Task: estimate the r²SCAN+rVV10 result for BaPt2In2 in I4/mmm.
Answer: area fraction of {001} facets in the Wulff shape 0.1 %

Task: estimate the r²SCANh result for W23TcN48 in C222.
Answer: theoretical electronic band gap 0.0 eV

Task: estimate the r²SCAN result for Zr$_3$Cu$_4$Ge$_4$ in Immm, orthorhombic.
Answer: heat of formation -0.5 eV per atom

Task: estimate the r²SCAN+D4 result for the (0001) face of ZrCl in R-3m, rhombohedral.
Answer: vacuum work function 3.8 eV

Task: estimate the r²SCAN result for AgBi5Nb4O18 in Cm.
Answer: volumetric mass density 7.87 g/cm3, energy above the convex hull of competing phases 10 meV/atom and E$_{coh}$ per atom 5.35 eV per atom

Q: What does r²SCAN give for Ti$_2$Zn$_2$Al in P4/m, tetragonal?
A: The volume is 15 Å³/atom.

Q: What does r²SCAN give for Ca$_2$PdIn$_8$ in P4/mmm, tetragonal?
A: The bulk modulus B is 51 GPa.

Task: estimate the the Hubbard-I limit (on PBEsol, with multiplets scaled to measurement) result for Ca$_3$EuO$_4$ in P4/mmm, tetragonal.
Answer: f-ion valence in the Hubbard-I approximation 2

Task: estimate the optB88-vdW result for 1T-HfSe$_2$.
Answer: volumetric mass density 7.31 g/cm3
Measurements on it find a density of 7.46 g/cm³.

Q: What does r²SCAN give for Ca$_2$Al$_2$O$_5$ in Ima2, orthorhombic?
A: The volumetric mass density is 3.50 g/cm3, the energy above the convex hull of competing phases is -1 meV/atom and the E$_{coh}$ per atom is 6.15 eV per atom.
When it is measured, the density is 3480 kg/m³ (orthorhombic, prepared at 2500 MPa, X-ray density).

Q: What does PBEsol give for Nb$_{16}$V$_{15}$TeO$_{80}$ in Cm, monoclinic?
A: The heat of formation is -2.5 eV per atom.

Task: estimate the r²SCAN result for interstitial B in ZrTa2C in Cmmm.
Answer: binding energy of a single interstitial B atom 0.14 eV, change in cell volume induced by one extra boron atom 9.2 Å^3 and M$_{tot}$(host cell + one B atom) − M$_{tot}$(host cell) 0.00 μB

Task: estimate the r²SCAN result for the (0 0 1) face of ZrTiZn$_2$ in P4/mmm, tetragonal.
Answer: γ$_{surf}$ 2.1 J/m2

Task: estimate the r²SCAN result for a neutral O vacancy in 2H-BaMnO$_3$ in P6$_3$/mmc, hexagonal.
Answer: M$_{tot}$(with vacancy) − M$_{tot}$(pristine) 0.00 μB

Task: estimate the r²SCAN result for TaV$_5$C$_6$ in C2/m, monoclinic.
Answer: shear modulus of elasticity 222 GPa and modulus of elasticity 536 GPa

Task: estimate the r²SCAN result for Cr$_5$Te$_4$Se$_4$ in C2/m, monoclinic.
Answer: heat of formation -0.6 eV per atom

Task: estimate the r²SCAN+rVV10 result for Ba$_2$TmNbO$_6$ in Fm-3m, cubic.
Answer: volume 15 Å³/atom

Q: What does r²SCAN+rVV10 give for UCuSb2 in P21/m?
A: The heat of formation is -0.4 eV per atom.

Q: What does LDA give for Zr2InN in P63/mmc?
A: The heat of formation is -1.3 eV per atom.

Task: estimate the r²SCAN+U, scaled to measurement result for Mg$_2$ZnS$_3$ in Cc, monoclinic.
Answer: E$_{em}$(Mn²⁺) from r²SCAN+U 2.30 eV

Task: estimate the RPBE result for Cu19Sn16 in P1 (remark: +0.55 eV and +0.96 eV on other faces).
Answer: RPBE adsorption energy of O 0.64 eV

Task: estimate the r²SCAN result for the (010) surface of Dy2Ir2Sn in C2/c.
Answer: vacuum work function 3.6 eV

Q: What does r²SCAN give for the (1 0 1) face of Cd$_2$TiO$_4$ in Pbam, orthorhombic?
A: The γ$_{surf}$ is 0.9 J/m2.

Task: estimate the r²SCAN result for InAl$_3$Te$_4$ in P6$_3$mc, hexagonal.
Answer: heat of formation -0.5 eV per atom

Q: What does r²SCAN+rVV10 give for the (1 0 1) face of PbAc$_4$Te$_3$ in I4/mmm, tetragonal?
A: The γ$_{surf}$ is 0.8 J/m2.

Task: estimate the r²SCAN+U result for Ca12BiFe4Al3Zr8Si4O48 in C2.
Answer: volumetric mass density 4.29 g/cm3 and energy above the convex hull of competing phases 17 meV/atom

Task: estimate the r²SCAN result for Nd$_2$CuSn$_6$ in Cmmm, orthorhombic.
Answer: heat of formation -0.5 eV per atom

Q: What does r²SCANh give for BiSc$_{15}$W$_{16}$N$_{48}$ in R3, rhombohedral?
A: The magnetic moment per atom is 0.0 Bohr magnetons per atom.

Q: What does HSE06 give for chalcopyrite LiInTe$_2$ in I-42d, tetragonal?
A: The theoretical electronic band gap is 2.3 eV.
Experiment gives LiInTe2 (I-42d) a band gap of 1.5 eV (tetragonal, direct).

Q: What does r²SCAN give for NdTm$_3$S$_6$ in P2$_1$/m, monoclinic (remark: 4f moments left out)?
A: The magnetic moment per atom is 0.0 Bohr magnetons per atom.

Task: estimate the r²SCAN result for Hf4AuC2N in R-3m.
Answer: heat of formation -1.2 eV per atom

Task: estimate the r²SCAN result for In in dilute solid solution in Y$_2$CuGe$_3$ in Fmmm, orthorhombic.
Answer: solution energy of In 0.67 eV, solution energy of In referenced to its chemical potential at saturation 0.69 eV and volume change per In solute atom 10.8 Å^3